Computed values

When CoPdNi(11-20) surface [P3m1] (6.5 Å film) is calculated with DFT (PBEsol), the work function is 4.63 eV.
When B2AsSb(11-20) surface [P3m1] (5.3 Å film) is calculated with PBEsol+D3(BJ), the work function is 5.28 eV.
We ran DFT (PBEsol) on the (110) surface of TaNb3 [Fm-3m] (7.0 Å film) and found that its work function is 4.75 eV.
We ran vdW-DF-cx on hcp Cu(0001) surface (6.3 Å film) and found that its work function is 4.87 eV. Experiment gives Cu (Fm-3m) a work function of 4.7 eV (photoelectric).
We ran DFT (PBE) on In2CN(11-20) surface [R-3m] (8.4 Å film) and found that its work function is 4.49 eV.
When an isolated sheet of MoReS4 [C2/m] (2 layers) is calculated with DFT (r2SCAN), the work function is 4.49 eV.
We ran DFT (LDA) on Te(111) surface [Pm-3m] (7.3 Å film) and found that its work function is 4.87 eV. In experiments on Te (P3121), the work function is 4.7 eV (polycrystal, preferred literature value).
When dhcp Co(0001) surface (13.9 Å film) is calculated with DFT (PBE), the work function is 5.01 eV. Experimentally, Co (hcp, P63/mmc) has a work function of 5.1 eV ((0001) face, 300 K, photoemission).
We ran hybrid DFT (HSE06) on an isolated sheet of SnSiS2TeSe (remark: doubtful: this k-mesh is coarse for a metal) and found that its work function is 4.86 eV.
When a (100) thin film of SnBi (about 9 Å thick, with In for the outermost Sn) is calculated with DFT (PBE), the work function is 4.11 eV.
We ran DFT (PBE) on MgSiP2(10-10) surface [R-3m] (5.1 Å film) and found that its work function is 4.72 eV.
We ran DFT (PBE) on IrAl3(11-20) surface [P63/mmc] (10.7 Å film) and found that its work function is 4.51 eV.
We ran DFT (r2SCAN) on TaWMoP3(010) surface [Amm2] (4.9 Å film) and found that its work function is 4.59 eV.
When CoNiGeSi(001) surface [P21] (9.0 Å film) is calculated with DFT (PBE), the work function is 4.60 eV.
When an isolated sheet of C [R-3m] (2 layers) is calculated with LAK, the work function is 4.25 eV. Experiment gives C (graphene) a work function of 4.5 eV (monolayer, neutral graphene).
When the (100) surface of TiVSi2 [Immm] (3.4 Å film) is calculated with DFT (PBEsol), the work function is 3.76 eV.